Calculated properties

According to r2SCAN+rVV10, In3GaP4 (P-43m) has a density of 4.64 g/cc, an energy above the convex hull of competing phases of 18 meV/atom and an E_coh per atom of 3.52 eV atom⁻¹.

At the r2SCAN meta-GGA level, Mg5Ta3N8 (R-3m) shows a signed spin polarisation of the current (majority +, minority −) of 0.00 %, a smallest principal plasma frequency of 2.69 eV, a highest Drude plasma frequency along any direction of 3.59 eV, a ρλ of 24.2 10⁻¹⁶ Ω m², a ρ0λ along the optimal transport axis of 21.5 10⁻¹⁶ Ω m² and a (ρλ)_max (worst axis) of 32.4 10⁻¹⁶ Ω m².

At the HSE06 hybrid DFT level, BaTb2Se4 (Pnma) (remark: 4f levels left out) shows a calculated energy band gap of 2.14 eV.

According to r2SCAN+rVV10, Bi2TeSe2 (R3m) has a κL along a at room temperature (BTE, r2SCAN) of 2.17 W/(m K), a lattice thermal cond. κ_latt ∥ b (T = 300 K, r2SCAN, Boltzmann eq.) of 2.17 W/(m K), a κL along c at room temperature (r2SCAN-BTE) of 0.70 W/(m K), a Λ at κ_cum/κL = 0.5 (r2SCAN phonon BTE, 300 K) of 36.4 nm, a direction-averaged phonon thermal conductivity of the isotopically pure crystal at room temperature from the Boltzmann transport equation with r2SCAN of 1.68 W/(m K) and a four-phonon contribution to the total scattering rate of heat-carrying phonons at room temperature (BTE, r2SCAN) of 6.5 %. In experiments on Bi2TeSe2 (R-3m), the thermal conductivity is 1.45 W/(m K) (total, n-type).

According to r2SCAN meta-GGA, CoHf6N4 (Cmcm) has a density of 13.42 g/cc, an energy above the convex hull of competing phases of 1 meV/atom, an E_coh per atom of 7.15 eV atom⁻¹ and a D(EF) of 0.32 per eV per atom.

At the r2SCAN meta-GGA level, Ni2BeSi (Fm-3m) shows a signed spin polarisation of the current (majority +, minority −) of 0.00 %, a smallest principal plasma frequency of 7.58 eV, a highest Drude plasma frequency along any direction of 7.58 eV, a ρλ of 6.5 10⁻¹⁶ Ω m², a ρ0λ along the optimal transport axis of 6.5 10⁻¹⁶ Ω m² and a (ρλ)_max (worst axis) of 6.5 10⁻¹⁶ Ω m².

According to r2SCAN meta-GGA, the NbMo6(01-18) surface (R-3m) has a specific surface energy of 3.30 J m-2.

According to r2SCAN meta-GGA, Sc5NbN4 (C2/m) has a formation energy of -1.58 eV atom⁻¹.

According to HSE06 hybrid DFT, CsMg4P3 (P4/mmm) has a calculated Eg^dir of 2.17 eV, a density of 2.66 g/cc and an energy above the convex hull of competing phases of -5 meV/atom.

At the r2SCAN+U level, double perovskite Sr2CoTeO6 (remark: without LO-TO splitting) shows a highest-frequency Γ mode without LO–TO splitting of 724 cm-1. Measurements on it find a highest zone-centre phonon of 753 cm⁻¹ (powder, 295 K, unpolarised Raman scattering).

At the r2SCAN meta-GGA level, Hf3Ag4 (I4/mmm) shows an average volume per atom of 18.9 A^3/atom.

According to r2SCAN meta-GGA, GdZn2 (Imma) has a density of 7.92 g/cc, an energy above the convex hull of competing phases of -42 meV/atom, an E_coh per atom of 2.72 eV atom⁻¹ and a D(EF) of 0.71 per eV per atom.

At the linear response in r2SCAN level, rock-salt lanthanum monoxide (Fm-3m) shows an electron-phonon coupling constant λ of 1.12. In experiments on it, the electron–phonon coupling constant is 0.68 (polycrystal, by McMillan's formula, McMillan equation).

According to HSE06 hybrid DFT, MgBe2Te3 (Cc) (temperature: 300) has a κL along the highest-κL direction (BTE, HSE06, 300 K) of 16.71 W/(m K), an average isotopically pure lattice thermal conductivity at room temperature (BTE, HSE06) of 18.65 W/(m K), a relative weight of the four-phonon channel in the scattering of phonons that carry heat, from HSE06-based Boltzmann transport at room temperature of 10.3 %, a thermal-conductivity-weighted median phonon mean free path at room temperature from HSE06 BTE calculations of 133.5 nm, an a-axis lattice thermal conductivity at room temperature (BTE, HSE06) of 16.71 W/(m K) and a bb component of the lattice thermal conductivity tensor at room temperature (BTE with HSE06 force constants) of 15.36 W/(m K).

At the phonons alone in PBEsol, with the spins held in order, at 300 K level, Fe3Ir8 (C2/m) shows a mean free path of conduction electrons at room temperature limited by lattice vibrations alone of 3.6 nm and a resistivity due to electron-phonon scattering at room temperature of 36.02 uOhm cm.

At the an optimally tuned hybrid (PBE-based) level, γ-tellurium(IV) oxide shows a tuned short-range Hartree–Fock exchange fraction of 24.0 % and a spread Ω of the Wannier function used in the optimal tuning of 0.95 Å².

At the DFT (PBEsol) level, Ga2GeTe (I-42d) shows an average volume per atom of 26.3 A^3/atom.

At the r2SCAN meta-GGA level, Sr3Mg3Hg8 (Immm) shows an electron-phonon resistivity at room temperature along the direction of highest conductivity of 34.34 uOhm cm.

At the r2SCAN meta-GGA level, the TiV2N(0 0 1) surface (P4/nmm) shows a workfunction of 3.14 eV.

At the strained cells' stresses (r2SCAN+rVV10) level, Li2PbGeS4 (I-42m) shows a longitudinal modulus CL as entered in AMSET of 79 GPa.

At the r2SCAN meta-GGA level, the Nb3W2Mo4(0001) surface (P-3m1) shows a workfunction of 3.52 eV.

At the r2SCAN meta-GGA level, Ti6RhGa5 (P4/mmm) shows a formation energy of -0.56 eV atom⁻¹.

According to r2SCAN+U, copper(II) molybdate-III has a phonon mean free path at 50% cumulative lattice thermal conductivity at room temperature (BTE, r2SCAN+U) of 20.3 nm and a four-phonon contribution to the total scattering rate of heat-carrying phonons at room temperature (BTE, r2SCAN+U) of 14.7 %.

According to r2SCAN+U, Li5MnF8 (Cmmm) has an average volume per atom of 9.9 A^3/atom.